Simulation summary

tantalum boride (Ta3B4) (space group No. 71), N(B) (9-fold site), substituted fraction x = 1/20 by DFT (r2SCAN) => cell parameter a 3.129 Å, length of lattice vector b 3.257 Å, c-axis lattice parameter 14.27 Å, average nearest-neighbor distance at the 2-coordinate dopant site 2.057 Å, relative change in volume per atom 0.793 %
Fe2CoPd (space group P4/mmm) by PET-OMat-S (machine-learned potential) => bulk modulus 170 GPa
PbSiGe2 (space group R3m), Ga substituting for Pb, 25% Ga by DFT (PBE) => DOS within ~0.4 eV of EF 0.174 states/eV per atom
copper chromium bromide (CuCrBr4) (space group No. 10) by optB88-vdW => net magnetization 0.50 μB/atom
barium aluminum niobate (space group No. 123), neutral Va(O) (next to 1 Al and 1 Nb), relative to the pure elements, supercell of 30 atoms by DFT (PBE) => energy of formation 5.20 eV
ZnSiCS(11-20) surface (space group No. 160), 9.9 Å thick layer by DFT (LDA) (remark: doubtful: it includes the strain energy of another functional's geometry) => surface formation energy 1.07 J m-2
Cr2CN(0001) surface (space group No. 164), 8.1 Å thick layer by DFT (PBE) => surface formation energy 0.56 J m-2
gallium aluminum arsenide (Ga2AlAs3) (space group No. 156), (11-20) surface, 4.1 Å thick layer by HSE06@PBE => valence band maximum below the vacuum level 5.76 eV
lithium zinc chloride (Li6ZnCl8) (space group No. 225), neutral Va(Cl) (6-fold site), 30-site supercell by DFT (PBE) (remark: doubtful) => calculated largest Eg near the Fermi energy 3.529 eV
massicot (lead(II) oxide) by DFT (LDA) => average electron effective mass 0.30 m0
TiTaMo2Si8 (space group C222), Ga substituting for Si (next to 3 Mo, 5 Si, 1 Ta and 1 Ti), 6.25% Ga by DFT (PBEsol) => DOS within ~0.4 eV of EF 0.391 states/eV per atom
NdK3P2O8 (space group No. 11) by HSE03 => highest spin moment of any atom 2.826 μB
NbAs2 (space group C2/m) by DFT (PBEsol) => cell parameter a 9.329 Å, length of lattice vector b 3.364 Å, c-axis lattice parameter 7.770 Å, density 7.591 g/cc, mean nearest-neighbour distance 2.596 Å, ∠(a, c) of the conventional cell 119.4 degrees [experiment: a = 9.356, b = 3.383, c = 7.797 Å (powder X-ray diffraction, on the paper's own axes), density = 7.41 g/cm³ (monoclinic)]
strontium zirconium tin oxide (Sr2ZrSnO6) (space group No. 87), neutral Zr(Sr), relative to the pure elements, supercell of 30 atoms by MACE-MPA-0 (machine-learned potential) => energy of formation 2.92 eV
Sn3ZrS4Se4 (space group No. 156), Bi(S) (site 1 of 4), substituted fraction x = 1/12 by PBE+D3(BJ) => cell parameter a 3.735 Å, c-axis lattice parameter 24.00 Å, average nearest-neighbor distance at the 3-coordinate dopant site 3.020 Å, relative change in volume per atom 1.714 %
AgGaTe2 (space group I-42d), (110) surface, 8.9 Å film by DFT (PBEsol) => valence band maximum below the vacuum level 5.17 eV
beryllium magnesium zinc oxide (Be2MgZn2O5) (space group No. 8) by PBE+U (remark: doubtful: it includes the strain energy of another functional's geometry) => formation energy referenced to the Imm2 phases of Be2Zn3O5 and Be2Mg3O5 -2.717 meV atom⁻¹
CSi2(110) surface (space group No. 74), 7.6 Å thick layer by DFT (PBE) => work function 4.54 eV
NiHfO3 (space group R-3), neutral Ni vacancy, 40-atom cell by DFT (PBE) => total spin magnetic moment of the cell 12 μB, highest spin moment of any atom 1.554 μB
HfTiO4 (space group C2/m) by DFT (PBE) => calculated minimum direct energy gap 2.993 eV
lanthanum silver oxide (LaAgO2) (space group No. 194) by HSEsol => calculated bandgap energy 4.15 eV
Si4GeC3 (space group No. 8), neutral Va(C) (site 3 of 3), relative to the pure elements, supercell of 32 atoms by DFT (PBE) (remark: doubtful) => energy of formation 0.82 eV
ordered Sc0.5Al0.5N, (110)-oriented slab, parent-cubic {100} orientation, thickness of about 8 Å, with replacement of the outermost scandium by lutetium by DFT (PBE) => valence band maximum below the vacuum level 2.19 eV
GeSi3 (space group R-3m), neutral Ge vacancy, 32-atom cell, Si-rich by DFT (PBEsol) => energy of formation 3.31 eV